1. delafossite AgInO2: r2SCANh, of the electrons alone, at long wavelengths birefringence 0.070, refractive index 2.177
2. SiSe [Cmcm, orthorhombic]: B3LYP, of the electrons alone, at long wavelengths birefringence 0.791, refractive index 1.926
3. Ca3VN3 [Cmcm, orthorhombic]: r2SCAN, of the electrons alone, at long wavelengths birefringence 0.904, refractive index 2.719
4. Ga2Si2O7 [P2_1/c, monoclinic]: r2SCAN, of the electrons alone, at long wavelengths birefringence 0.033, refractive index 1.742
5. In3GaO6 [R-3, rhombohedral]: r2SCAN, of the electrons alone, at long wavelengths birefringence 0.030, refractive index 2.058
6. GaAlSb2 [P-4m2, tetragonal]: r2SCAN, of the electrons alone, at long wavelengths birefringence 0.003, refractive index 3.517
7. MgInGaO4 [P4_122, tetragonal]: r2SCANh, of the electrons alone, at long wavelengths birefringence 0.001, refractive index 1.891
8. CrTiSbO6 [P-42_1m, tetragonal]: HSE06, on the structure from r2SCAN+U, of the electrons alone, at long wavelengths birefringence 0.155, refractive index 2.204
9. Dy2MgTiO6 [P2_1/c, monoclinic]: PBE0, of the electrons alone, at long wavelengths birefringence 0.046, refractive index 2.048
10. rutile GeO2: r2SCANh, of the electrons alone, at long wavelengths birefringence 0.082, refractive index 1.956 [experiment: refractive index = 2.05 (tetragonal, rutile); GeO2 (hexagonal, P3121): size of the birefringence = 0.04]
11. BaAl4O7 [C2/c, monoclinic]: r2SCAN, of the electrons alone, at long wavelengths birefringence 0.035, refractive index 1.650
12. kesterite Cu2ZnGeS4 [I-4]: r2SCANh, of the electrons alone, at long wavelengths birefringence 0.009, refractive index 2.655 [experiment: refractive index = 2.65 (at 886 nm, variable-angle spectroscopic ellipsometry)]
13. Al2Ge2O7 [C2/c]: r2SCANh, of the electrons alone, at long wavelengths birefringence 0.021, refractive index 1.696
14. Gd2GaSbO7 [Imma, orthorhombic]: HSE06, on the structure from r2SCAN, of the electrons alone, at long wavelengths birefringence 0.030, refractive index 1.996
15. ScSbTe3 [Pnma, orthorhombic]: r2SCAN, of the electrons alone, at long wavelengths birefringence 0.351, refractive index 3.582
16. CoAs2O6 [P-31m, trigonal]: HSE06, on the structure from r2SCAN+U, of the electrons alone, at long wavelengths birefringence 0.140, refractive index 1.950